Computed values

Calculations on Zr2Se2S (#12) with r²SCAN yield a spectral bandwidth of optical hyperbolicity of 0.00 eV, a C* of 9, a L* of 55, an a* (redness/greenness) of 9, a CIELAB b* of 0.0 and a lowest of the three principal plasma energies of 2.97 eV. With r²SCAN+D4, we obtain for Y4N3 (#166) an exfoliation energy of 142.7 meV Å⁻² and a non-dispersion part of the exfoliation energy of 131.30 meV Å⁻². With HSE06, we obtain for Zr3WN6 (Cmc21) a calculated minimum vertical gap between the valence and conduction bands of 2.94 eV. Calculations on MgCd2ZnTe4 (#82) with r²SCAN+rVV10 yield an aa component of the lattice thermal conductivity tensor at 300 K (BTE with r2SCAN force constants) of 4.82 W/mK, a lattice thermal conductivity along the b axis at 300 K (BTE, r2SCAN) of 4.82 W/mK, a phonon thermal conductivity along the c axis at 300 K from r2SCAN Boltzmann transport calculations of 4.36 W/mK, a κ-weighted median phonon MFP (r2SCAN, BTE, 300 K) of 196.7 nm, an isotope-pure κph at T = 300 K, averaged over directions (BTE, r2SCAN) of 4.73 W/mK and a τ_4ph⁻¹/τ_tot⁻¹ for heat-carrying modes (r2SCAN-BTE, T = 300 K) of 21.2 %. With r²SCAN, we obtain for Y3Rh2Si3 (#63) a theoretical density of 6.05 g/cm^3, an energy relative to the most stable decomposition products of 2 meV per atom, an E_coh per atom of 5.71 eV atom⁻¹ and an electronic density of states at the Fermi level N(EF) of 0.47 per eV per atom. With r²SCAN+rVV10, we obtain for Y3SiTe2 (Immm) a theoretical density of 5.47 g/cm^3, an energy relative to the most stable decomposition products of 20 meV per atom, an E_coh per atom of 5.24 eV atom⁻¹ and an electronic density of states at the Fermi level N(EF) of 0.33 per eV per atom. In experiments on GaAs0.75P0.25 (alloy, F-43m), the band gap is 1.72 eV (film, photoluminescence). Calculations on ordered GaAs0.75P0.25 (#215) with HSE06 yield a calculated E_gap of 1.67 eV. Calculations on PrU2O6 (#164) with r²SCAN (remark: 4f moments left out; the magnetic order is undecided) yield a maximum atomic magnetic moment μ_max of 1.27 Bohr magnetons, a μ0M of 0.28 T and an abs((N_↑ − N_↓)/(N_↑ + N_↓)) at EF of 100 %. Calculations on Sc2BiSe (R-3m) with r²SCAN+rVV10 yield a ΔHf of -1.31 eV atom⁻¹. Calculations on spinel Y2MgTe4 with r²SCAN+rVV10 yield a ΔHf of -1.49 eV atom⁻¹. With r²SCAN+rVV10, we obtain for potassium trichlorocadmate (#62) (spin-unpolarized) a calculated E_gap of 3.90 eV. With r²SCAN, we obtain for CaGe (#63) a net magnetization of 0.00 μB/atom. Calculations on Nb2Co3Ge (P63/mmc) with r²SCAN yield a bulk modulus B of 197 GPa. With r²SCAN, we obtain for the (101) CdSb2S4 surface (#12) a surface formation energy of 0.19 J/m². With r²SCAN, we obtain for the (10-1) surface of RbO3 (P21/c) a surface formation energy of 0.17 J/m². Calculations on Ho5SiS5 (C2/m) with r²SCAN yield a bulk modulus B of 77 GPa. With r²SCAN, we obtain for MgTi4O8 (F-43m) a transparency bandwidth above the lowest plasmon energy of 2.45 eV, a C* of 16, a L* of 30, an a* (redness/greenness) of -4, a CIELAB b* of -16 and a lowest of the three principal plasma energies of 0.91 eV. Calculations on Ba3Ag2S4 (C2/m) with r²SCAN+rVV10 yield a net magnetization of 0.00 μB/atom. With r²SCAN, we obtain for LiMg3Cu8 (#160) a ΔHf of -0.11 eV atom⁻¹. With PBEsol, we obtain for Ti2InN MAX phase an Allen–Dynes log-average phonon frequency (SOC included) of 27.4 meV, a λL (clean limit, with SOC) of 74 nm, a ξ0 (clean limit, with SOC) of 646 nm, a relative spread of the superconducting gap Δk across the Fermi surface with spin–orbit coupling (SOC) of 149 % and a λ × mean-squared phonon energy with spin-orbit interaction of 490 meV². With HSE06, we obtain for sodium orthotantalate (#218) a calculated E_gap of 5.26 eV. Calculations on scheelite-type calcium selenate with Boltzmann equation in the hybrid HSE06 yield a relative coherence contribution to the lattice thermal conductivity at 300 K (BTE, HSE06) of 9.26 %, a ratio of maximum to minimum directional lattice thermal conductivity at 300 K from the Boltzmann transport equation with HSE06 of 1.46, a lattice thermal conductivity along the least conductive direction at 300 K (BTE, HSE06) of 2.50 W/mK, an average phonon linewidth-to-frequency ratio at 300 K from the Boltzmann transport equation with HSE06 of 1.91 % and a κl,avg (HSE06, T = 300 K) of 3.26 W/mK. Calculations on the (11-20) MgPt3Ga3 surface (#160) with r²SCAN yield a surface formation energy of 1.02 J/m². With r²SCAN, we obtain for Zr8N5 (#166) a r2SCAN pairing gap variation over the Fermi surface, with spin-orbit correction if any of 36 %, a defect-free London length λL calculated with r2SCAN, including the spin-orbit correction if any of 71 nm, a ξ_clean (r²SCAN, incl. spin-orbit coupling correction, if any) of 57 nm, a λep⟨(ħω)²⟩ in r²SCAN, including any correction for spin–orbit coupling of 741 meV² and a logarithmic average phonon frequency ω_log in r2SCAN, including any spin-orbit correction of 25.2 meV. Calculations on Hf2SnN MAX phase (#194) with r²SCAN, from the optical spectrum yield an ωp,intra of 5.71 eV. With r²SCAN, we obtain for YRuO4 (#14) an average volume per atom of 12.0 Å³/atom. With r²SCAN, we obtain for ScAlCO (#186) a maximum eigenvalue of the hole effective-mass tensor of 3.86 m0, a vertical energy spacing from the valence band edge to the next band below of 0.00 eV, a minimum splitting between the top two valence bands near the VBM of 0.00 eV and an absolute VBM offset between spin channels of 0.00 eV. Calculations on monoclinic Sr2ScSbO6 with r²SCAN+rVV10 yield a net magnetization of 0.00 μB/atom. Calculations on AlSiCN (#31) (temperature: 300) with r²SCAN+rVV10 yield a phonon thermal conductivity along the c axis at 300 K from r2SCAN Boltzmann transport calculations of 240.49 W/mK. Experimentally, Si3N4 (amorphous) has a band gap of 5.0 eV (stoichiometric). Calculations on β-Si3N4 (P63/m) with GW (G0W0@r²SCAN) yield a calculated E_gap of 6.75 eV. With r²SCAN, from the optical spectrum, we obtain for Pr2Au3Sb (#25) an ωp,intra of 3.39 eV. With r²SCAN, we obtain for AgCdAlTe3 (#8) a high-frequency relative permittivity of 7.70, a min ω_opt(Γ) of 30 cm⁻¹ and a highest phonon frequency of 342 cm⁻¹.